DFT results

TiO2-II [#60], +2.4% uniaxial strain along [010]
functional: SevenNet-0 (machine-learned potential)
V/N: 10.6 A^3/atom
lab value: unstrained TiO2 (P42/mnm): volume 10.41 Å³/atom (diffraction)

Pb3Sn5Si2 [#8]
functional: optB86b-vdW
remark: doubtful: it includes the strain energy of another functional's geometry
formation enthalpy: 0.22 eV atom⁻¹